Calculated properties

| Formula | Space group | Case | lab value | Method | Result |
|---|---|---|---|---|---|
| Cd₃MnZn₂O₆ (cadmium manganese zinc oxide) | Cm, monoclinic | - | - | TPSS | net magnetization 0.40 μB per atom |
| B1 strontium monotelluride | - | (110) facet, 11.7 Å thin film | SrTe (Fm-3m): electron affinity 2.4 eV (temperature dependence of conductivity and thermionic emission) | HSE06@PBE | CBM depth below vacuum 2.31 eV |
| tetragonal lead titanium oxide | P4mm, tetragonal | - | volume 12.67 Å³/atom (158 K, diffraction) | DFT-PBE | cell volume per atom 14.1 Å^3/atom |
| Mo2VS4Se2 | Cm | sheet, 2 layers | - | DFT-r2SCAN | mean density of states in a window of roughly ±0.2 eV centred on EF 0.221 states/eV per atom; spin polarisation of the electronic states near the Fermi level -38.37 %; largest local magnetic moment (spin contribution) 0.739 Bohr magnetons |